DFT results

1. Y3Sc4N7 in C2/m: PET-OMat-S+D3(BJ) (machine-learned potential) formation energy -2.00 eV per atom
2. orthorhombic MnCoPd3Fe3 in Pmm2, No. 25: RPBE electronic DOS in a window of about ±0.2 eV centered on the Fermi energy 0.857 states/eV per atom, spin polarization near the Fermi level -66.77 %, largest local spin magnetic moment μ_spin 3.714 Bohr magnetons
3. HfSnS2Te2, sheet, uniaxial ΔL/L0 = +1.5% along the in-plane direction orthogonal to a shortest lattice vector: DFT (PBEsol) electronic DOS in a window of about ±0.2 eV centered on the Fermi energy 0.255 states/eV per atom, in-plane uniaxial stress (+ tensile, − compressive) 0.657 N/m
4. tetragonal NaAgB2Se4 in I422, No. 97, 8 GPa: WC calculated lowest direct bandgap 0.752 eV
5. TiVO4 in Pmc21: optB86b-vdW (remark: doubtful: it includes the strain energy of another functional's geometry) formation energy -2.83 eV per atom
6. MnNiF4 in Cmmm: RPBE (remark: doubtful) hole effective mass mh* harmonically averaged over directions 3.036 mₑ
7. monoclinic zinc metasilicate in C2/m, No. 12, -2.4% equibiaxial strain in (010), other strain components zero: CHGNet 0.3.0 (machine-learned potential) energy difference ΔE with respect to the unstrained lattice 14.22 meV/atom, half-trace of the in-plane stress tensor (compression negative) -10.27 GPa
8. Li2TiWO6 in P4/m, on the lattice of Li2SnWO6: DFT (PBEsol) (remark: doubtful) hole effective mass mh* harmonically averaged over directions 1.803 mₑ
9. hexagonal WMo3C4 in P6_3/mmc, No. 194, +2.4% equibiaxial strain in (0001), other strain components zero: SCAN calculated energy band gap 0.00 eV
10. rutile SnO2 in P42/mnm, +0.75% biaxial strain in the (110) plane: DFT (r2SCAN) lattice constant a 4.777 Å, c-axis length 3.232 Å, D_calc 6.786 g/cm³, mean nearest-neighbour distance 2.068 Å, smallest first-neighbour distance of tin 2.059 Å, d_max from Sn to its first coordination shell 2.084 Å; vs measured: unstrained SnO2 (P42/mnm): density 6.95 g/cm³ (298 K); unstrained SnO2 (rutile, P42/mnm): a = 4.737, c = 3.186 Å (low temperature)
11. rhombohedral Zn2GaAl3O8 in R-3m, No. 166: SevenNet-0 (machine-learned potential) shear modulus (VRH average) 82.76 GPa, Young's modulus (Voigt–Reuss–Hill average) 215.6 GPa, second-order elastic constant C11 314.2 GPa, second-order elastic constant C12 123.6 GPa, second-order elastic constant C13 105.6 GPa, second-order elastic constant C33 338.9 GPa
12. WZrS4 in C2: DFT (PBEsol) (remark: doubtful: it includes the strain energy of another functional's geometry) energy relative to the I-4 ordering -56.00 meV/atom
13. R-Nb2O5 in C2/m, +0.5% uniaxial strain along [010]: DFT (PBEsol) calculated lowest direct bandgap 2.903 eV; vs measured: unstrained Nb2O5 (orthorhombic T-phase, Pbam): band gap 3.42 eV (powder, UV-vis spectroscopy)
14. rhombohedral SnHfO3 in R-3, No. 148, -4.5% biaxial strain parallel to (0001): PBE0@PBE calculated lowest direct bandgap 4.729 eV
15. rhombohedral Cd2AsBr in R3m, No. 160: MACE-MPA-0 (machine-learned potential) formation energy -0.39 eV per atom
16. rhombohedral In3AlN4 in R3m, No. 160, in the unit cell of In3GaN4: hybrid DFT (HSE06) calculated lowest direct bandgap 1.055 eV
17. trigonal TaReSe4 in P-3m1, No. 164, 6 GPa: SCAN calculated energy band gap 0.00 eV
18. rhombohedral GdY in R-3m, No. 166, in the unit cell of LaY: WC electronic DOS in a window of about ±0.2 eV centered on the Fermi energy 2.091 states/eV per atom, mean Fermi velocity ⟨vF⟩ 2.261 10⁵ m/s, spin polarization near the Fermi level -20.91 %, largest local spin magnetic moment μ_spin 7.089 Bohr magnetons
19. rhombohedral aluminum oxide in R3m, No. 160, uniaxial ε_[0001] = +2.4%, ε⊥ = 0: HSE06@PBE calculated lowest direct bandgap 5.598 eV; vs measured: unstrained Al2O3 (hR10, R-3c): band gap 8.7 eV (ceramic, >99% purity)
20. Sn2GeS3 in P-3m1: DFT (PBEsol) volume per atom 22.6 Å³/atom
21. hexagonal WMoS2Se2 in P-6m2, No. 187, +1% [1-100] uniaxial strain: PBE+D3(BJ) hole effective mass mh* harmonically averaged over directions 0.731 mₑ, energy difference ΔE with respect to the unstrained lattice 1.087 meV/atom, σ_uniaxial (tensile > 0) 2.019 GPa
22. tetragonal NaSb2NbO6 in P4mm, No. 99, 4 GPa: rev-vdW-DF2 hole effective mass mh* harmonically averaged over directions 1.008 mₑ
23. Pb2ZrSnO6 in Pmm2: RPBE calculated energy band gap 2.32 eV
24. hexagonal KSnAs in P6_3mc, No. 186: DFT (r2SCAN) volume per atom 31.7 Å³/atom; vs measured: volume 31.21 Å³/atom (diffraction)